With revPBE, we obtain for AuAgZn₂ [Fm3̄m] a V/N of 16.4 Å³ per atom. As measured, it has a volume of 15.60 Å³/atom (diffraction).